When Ag₃Cu₂Mg₃ (#21) is calculated with PBEsol, the mean Ag–neighbor distance (12 nearest neighbors) is 2.835 Å.

We ran PBE on In₂Pd₅AgAu₂ (#6) and found that its computed energy band gap is 0.00 eV.

When Sc₂O₂Se (#139) is calculated with PBE, the computed width of the largest electronic gap close to E_F is 1.209 eV and the computed HOMO-LUMO gap is 1.209 eV.

We ran PBEsol on a (11-20)-cut slab of barium silicide (thickness ~10 Å, Y replacing the outermost Ba atoms) and found that its mean NN distance is 2.695 Å, its thickness excluding van der Waals radii is 8.408 Å and its distance from a substituted site to the nearest host atom in the film is 3.251 Å.

When the neutral point defect v_Ta in ordered Ta₀.₅Nb₀.₅N (#187) (36-atom simulation cell) is calculated with PBE, the density of electronic states g(E) within roughly 0.4 eV on either side of the Fermi level is 0.184 states/eV per atom.

We ran r²SCAN+rVV10 on a neutral Mo-on-Se antisite (next to 2 Mo and 1 W) in WMoSe4 (Pmma) (24-atom cell, from the pure elements) (remark: doubtful: it includes the strain energy of another functional's geometry) and found that its energy of formation is 5.11 eV.

We ran HSE06@PBE on Al₂SiO₅ (#63) and found that its computed E_g (direct) is 7.540 eV. Experimentally, Al2SiO5 (Pnma) has a band gap of 9.1 eV (single crystal, XPS valence edge plus core-level electron energy loss onset).

When corundum-type diindium trioxide (10-11) (film thickness 6.9 Å) is calculated with HSE06@PBE, the conduction band minimum below the vacuum level is 6.21 eV. When In2O3 (Ia-3) is measured, the electron affinity is 4.5 eV.

When the (11-20) surface of SiTiN2 (R-3m) (5.6 Å film) is calculated with LDA, the density of electronic states g(E) within roughly 0.2 eV on either side of the Fermi level is 0.641 states/eV per atom.

We ran PBE+D3(BJ) on Sn₂AuCu₂Ag (100) (#107) (film thickness 8.2 Å) and found that its density of electronic states g(E) within roughly 0.2 eV on either side of the Fermi level is 0.372 states/eV per atom.

We ran LDA on the neutral point defect v_Si in ordered Si₀.₅Ge₀.₅ (#156) (36-atom simulation cell) (remark: doubtful) and found that its M_tot per cell is 0.238 μB and its maximum local spin moment is 0.041 μB.

We ran PBE on ScYN₂ (110) (#123) (film thickness 4.7 Å) and found that its mean NN distance is 2.195 Å, its z_max − z_min of the slab's atomic positions is 2.442 Å and its minimum nearest-neighbour distance is 2.058 Å.

When Mo₃WTa (#8) is calculated with PET-OMat-S (machine-learned potential), the V/N is 16.3 A^3/atom.

When Ga₂InAs₃ (100) (#119) (film thickness 8.3 Å) is calculated with PBE, the ionization energy is 4.88 eV.

We ran WC on the neutral point defect v_Ga (site 3 of 3) in Al₃Ga₃P₅As (#156) (36-atom host supercell, chemical potentials taken from the elemental phases) (remark: doubtful: it includes the strain energy of another functional's geometry) and found that its energy of formation is 4.09 eV.

When the (11-20) surface of CdHg4S5 (R3m) (4.1 Å film) is calculated with PBEsol, the conduction band minimum below the vacuum level is 4.25 eV.